First-principles data

Crystal; Symmetry; System; Theory; Remark; Result; measured
copper tungsten sulfide; -; 2D slab; rev-vdW-DF2; -; conduction band minimum below the vacuum level 4.2 eV; -
ordered Sc3Mg0.5Cd0.5C; Fm-3m; under biaxial strain of +3% in the (001) plane; DFT-PBE; -; volume 20 Å³/atom; -
Ag-Li-Ga compound Ag3Li3Ga2; P-6m2; at the lattice parameters of Ag3Cu3Ga2; DFT-PBEsol; -; "average nearest-neighbour interatomic distance 2.699 Å; mean bond length between the Li site and its 12 nearest neighbours 2.730 Å"; -
ordered Ta0.5Nb0.5SSe; -; 2D slab, in-plane strain: +0.8%, biaxial; DFT (LDA); -; "average nearest-neighbour interatomic distance 2.490 Å; out-of-plane distance between the outermost atoms 3.379 Å; minimum first-shell distance around Se 2.575 Å; maximum first-shell Se–neighbour separation r_max 2.583 Å"; -
Cu-Ni compound Cu2Ni; I4/mmm; -; DFT-PBE; -; E_form 0.0 eV/atom; -
PbTaO3 (lead tantalum oxide); Pm-3m; pressure: 20 GPa; DFT-PBE; -; "lattice parameter along the a axis 3.966 Å; crystal density 11.61 g/cc; average nearest-neighbour interatomic distance 2.148 Å"; -
zinc-blende indium nitride; -; under biaxial strain of -3% in the (001) plane; DFT-PBEsol; without LO-TO splitting; maximum zone-center phonon frequency (no LO-TO splitting) 494 cm-1; InN (F-43m): highest zone-centre phonon 457 cm⁻¹ (film, Raman scattering)
ZrMoSi2 (zirconium molybdenum silicide); Pmm2; at the lattice parameters of TiMoSi2; DFT (LDA); -; "DOS within ~0.2 eV of EF 0.400 states/eV per atom; mean Fermi speed 6.095 10⁵ m/s"; -